Calculated properties

formula, space group, system, method, remark, V/N [Å^3/atom], experimental value
Zn₂Zr₃O₈, C2/m, -, r2SCAN meta-GGA, -, 12.8, -
CsRb2Ag3As2, R-3m, -1.5% biaxial strain in the (0001) plane, r2SCAN meta-GGA, -, 30.4, -
LiS (lithium persulfide), P6₃/mmc, -, CAM-B3LYP, -, 16.4, -
Ta₂SnS₄Se₂, P3m1, -, BEEF-vdW, -, 23.5, -
Sc₄IrAg₂Zn, R3̄m, at p = 8 GPa, PET-MAD-S 1.6 (machine-learned potential), -, 17.3, -
VWS3Se, P3m1, -, HSE06+D3(BJ), -, 17.1, -
Na₂AgTlF₆, R3, -, PET-MAD-S 1.6 (machine-learned potential), -, 14.8, -
PdNiGe₂, P2₁/m, at p = 6 GPa, vdW-DF2, -, 16.1, -
C₆H₂B₂Cl₂O₄, P1̄, at p = 2 GPa, HSE06+D3, -, 11.7, "C6H2B2Cl2O4 (P-1) at ambient pressure: volume 13.04 Å³/atom (100 K, diffraction)"
FeTi₂S₄, Fd3̄m, -, SevenNet-l3i5 (machine-learned potential), not the ground state, 17.9, -
Ca2BiSbO6, R-3, -, DFT (PBEsol), -, 14.1, -
V3Mn2ReCo3Pt3, P-1, +0.75% biaxial strain in the (100) plane, r2SCAN meta-GGA, doubtful, 13.6, -
NbCo2, P63/mmc, -1.5% biaxial strain in the (10-10) plane, HSE06 hybrid DFT, doubtful, 13.7, unstrained NbCo2 (Fd-3m): volume 12.95 Å³/atom (diffraction)
HfSe₃ (hafnium triselenide), P2₁/m, -, rev-vdW-DF2, -, 23.4, -
PdAu, R3̄m, -, AM05, -, 15.7, -
ilmenite-type magnesium metastannate, R3̄, -, rigid-ion Morse (force field), -, 11.5, -
Cu7Cd, Fm-3m, -, OFR2, -, 12.4, -
C₆H₆N₄O₂, P1̄, at p = 6 GPa, rVV10, doubtful: the cell isn't fully relaxed, 7.7, "C6H6N4O2 (P-1) at ambient pressure: volume 9.31 Å³/atom (153 K, diffraction)"
InNiSb, F4̄3m, -, HSE06 hybrid DFT, -, 19.8, -
UPd5Al2, I4/mmm, +0.75% biaxial strain in the (110) plane, DFT (PBEsol), -, 15.7, -
CoS (cobalt monosulfide), P6₃/mmc, -, r2SCAN meta-GGA, -, 14.6, -
RbNaAuBr₄, Pmmm, -, r2SCAN meta-GGA, -, 33.2, -
CsScS₂, P6₃/mmc, -, r²SCAN+D3(BJ)+SOC, -, 25.4, -
La₄Ti₃O₁₂, R3̄, -, DFT (PBEsol), -, 12.1, volume 12.33 Å³/atom (diffraction)
ZrPtS₄, P2/m, biaxially strained by -1% in the (100) plane, rev-vdW-DF2, -, 20.1, -
C₁₄H₄S₁₂, P1̄, -, r²SCAN+D3(BJ), -, 15.1, "volume 15.67 Å³/atom (292 K, diffraction)"
BaLaFeTaO₆, I4̄, "ε_[100] = -2.4%, uniaxial", PET-OMat-S (machine-learned potential), -, 13.6, -
Hg₃MgS₄, Amm2, -, CHGNet 0.3.0 (machine-learned potential), -, 26.1, -
H₄Pb₂CuO₄Cl₂, P4mm, -, SevenNet-l3i5 (machine-learned potential), -, 15.4, volume 14.63 Å³/atom (diffraction)
Mo₂CoPt₂CuAl₂, P4̄m2, -, MACE-MPA-0 (machine-learned potential), -, 14.4, -
Ca₂BiI, P4/mmm, P2/m atomic arrangement with 67% mixed pairs, r2SCAN meta-GGA, -, 34.4, -
YScAu₂Sn₂, P3m1, -, rev-vdW-DF2, -, 22.3, -